r²SCAN gives UCu<sub>2</sub>Si<sub>2</sub> (space group #139) a magnetic moment of 0.0 μB/atom. Measurements on it find a saturation moment per atom of 0.31 μB (single crystal, 4.2 K, magnetisation).

LDA gives D019 Fe<sub>3</sub>Ga (+2% uniaxial deformation along [0001]) a magnetic moment of 1.5 μB/atom.

PBEsol+SOC predicts that TiMoReSe<sub>6</sub> (space group #156) has a magnetic moment of 0.0 μB/atom.

mBEEF gives Ti<sub>4</sub>CoHg (space group #123) a magnetic moment of 0.1 μB/atom.

HSEsol predicts that Pt<sub>2</sub>FePd (space group #44) (lattice fixed to that of Pt<sub>2</sub>FeCo) has a magnetic moment of 1.1 μB/atom.

r²SCAN predicts that MnCo<sub>8</sub>Pt<sub>2</sub>Pd (space group #38) has a magnetic moment of 1.7 μB/atom.

r²SCAN predicts that LaFeSe<sub>3</sub> (space group #62) (AFM stacking of FM (001) layers) has a magnetic moment of 0.0 μB/atom.

r²SCAN predicts that Cr3Ge (space group Fm-3m) has a magnetic moment of 0.5 μB/atom.

PBEsol gives Mn<sub>6</sub>CoAl (space group #123) (remark: doubtful) a magnetic moment of 0.8 μB/atom.

LDA gives MoCo<sub>4</sub>Pt (space group #216) (+1% (001) biaxial strain) a magnetic moment of 0.4 μB/atom.

LDA predicts that Cs2VI5Br (space group I4mm) has a magnetic moment of 0.1 μB/atom.

OFR2 gives Au$_{4}$CeGaZn (space group P4$_{2}$/mmc) a magnetic moment of 0.1 μB/atom.

TASK gives CrGa (space group #141) (remark: not the ground state) a magnetic moment of 1.6 μB/atom.

rMS-RPBEl gives TiMnFe<sub>2</sub>Ir<sub>2</sub>Al<sub>2</sub> (space group #82) a magnetic moment of 0.4 μB/atom.

SCAN predicts that YCo<sub>3</sub> (space group #166) has a magnetic moment of 1.0 μB/atom. Measurements on it find a saturation moment per atom of 0.38 μB (crystalline, average Co moment).

HSE06+D3(BJ) gives NbMo<sub>3</sub>Se<sub>5</sub>Te<sub>3</sub> (space group #156) a magnetic moment of 0.1 μB/atom.

HSE06 predicts that Ag<sub>2</sub>MoBr<sub>6</sub> (space group #148) (uniaxial strain ∥ [11-20]: +1%, transverse dimensions constant) has a magnetic moment of 0.2 μB/atom.

vdW-DF-cx gives CeGa (space group Cmcm) a magnetic moment of 0.5 μB/atom.

HLE17 gives NaTbO<sub>2</sub> (space group #166) a magnetic moment of 1.5 μB/atom.

r²SCAN predicts that TiMnO<sub>4</sub> (space group #14) (-2% (001) biaxial strain) has a magnetic moment of 0.0 μB/atom.

r²SCAN predicts that TiV<sub>3</sub>Mo<sub>8</sub> (space group #115) has a magnetic moment of 0.2 μB/atom.

OFR2 gives copper aluminate spinel a magnetic moment of 0.1 μB/atom.

MS-PBEl predicts that AuNiO2 (space group C2/c) has a magnetic moment of 0.3 μB/atom.

N12 predicts that Co<sub>3</sub>CuInBi (space group #156) has a magnetic moment of 0.2 μB/atom.